Within GW (G₀W₀@PBE), LiCuBr2 (P-4m2) is found to have a calculated minimum direct band gap of 3.124 eV. ScInBi2O6 (R3) was studied in HSE03, where its calculated minimum direct band gap equals 4.181 eV. sodium copper phosphide (Na₂CuP) (Cmcm) (+2.4% uniaxial deformation along [100]) was studied in HSE06, where its calculated minimum direct band gap equals 1.465 eV. Within PBEsol+D3, a two-dimensional crystal of arsenic trioxide (As₂O₃) is found to have a calculated minimum direct band gap of 4.187 eV. hafnium tungsten oxide (HfWO₅) (I4mm) (at 3 gigapascals) was studied in PBE, where its calculated minimum direct band gap equals 1.610 eV. magnesium platinum oxide (Mg₂Pt₃O₈) (R-3m) (+3% (10-10) biaxial strain) was studied in PBE, where its calculated minimum direct band gap equals 1.792 eV. sphalerite zinc selenide (-1% (001) biaxial strain) was studied in PBEsol0, where its calculated minimum direct band gap equals 2.527 eV. When unstrained ZnSe (cubic, F-43m) is measured, the band gap is 2.8 eV. Within PBE, calcium titanate (CaTiO₃) (R3m) is found to have a calculated minimum direct band gap of 3.113 eV. Experimentally, CaTiO3 (orthorhombic perovskite, Pnma) has a smallest direct gap of 3.5 eV (Gamma-Gamma, approximate). Sn₂Ge₂SeTe₃ (Cm) (-2% uniaxial deformation along [001]) was studied in HSE06@PBE, where its calculated minimum direct band gap equals 0.661 eV. Within PBEsol, InScO3 (Cm) (on the lattice of InGaO3) is found to have a calculated minimum direct band gap of 2.564 eV. Within PBEsol, AlN (Fm-3m) is found to have a calculated minimum direct band gap of 5.536 eV. When AlN (F-43m) is measured, the smallest direct gap is 5.93 eV (film, spectroscopic ellipsometry). Within LDA, bismuth disulfide (BiS₂) (C2/m) is found to have a calculated minimum direct band gap of 1.104 eV. calcium zirconate (CaZrO₃) (P3m1) (+1% (0001) biaxial strain) was studied in LDA (VWN), where its calculated minimum direct band gap equals 3.656 eV. cesium rubidium oxide (CsRbO) (F-43m) was studied in PBE, where its calculated minimum direct band gap equals 2.142 eV. Within PBE, MgCd₂SSe₂ (P-3m1) (in the MgPb₂SSe₂ lattice) is found to have a calculated minimum direct band gap of 0.204 eV. Within PBE, gallium aluminum phosphide (Ga₅AlP₆) (Cm) (-1% (001) biaxial strain) is found to have a calculated minimum direct band gap of 1.974 eV.